Simulation summary

1. Ga4P3As (Amm2): PET-OMat-S (machine-learned potential) atomic volume 22 Å³ per atom
2. Ag-In-Sn compound Ag$_2$InSn (P2/c, #13), (4,4) superlattice: PBEsol atomic volume 21 Å³ per atom
3. Ni-Mn-Fe compound Ni$_2$MnFe (P$\bar{6}$m2, #187), (1,1) superlattice: PW91 atomic volume 11 Å³ per atom
4. ReO3-type tungsten trioxide: PET-OMAD-S (machine-learned potential) atomic volume 14 Å³ per atom; vs measured: WO3 (P21/c): volume = 13.24 Å³/atom (diffraction)
5. Nb3AsP2 (Imm2): SevenNet-0 (machine-learned potential) atomic volume 17 Å³ per atom
6. PbSiSnGe (Pm, #6), (1,1) superlattice: PBEsol atomic volume 29 Å³ per atom
7. Co$_2$Ni$_2$SiGe$_3$ (Pm, #6), (1,1) superlattice: r²SCAN atomic volume 13 Å³ per atom
8. HfTiCO (R3m, #160): SevenNet-0 (machine-learned potential) atomic volume 11 Å³ per atom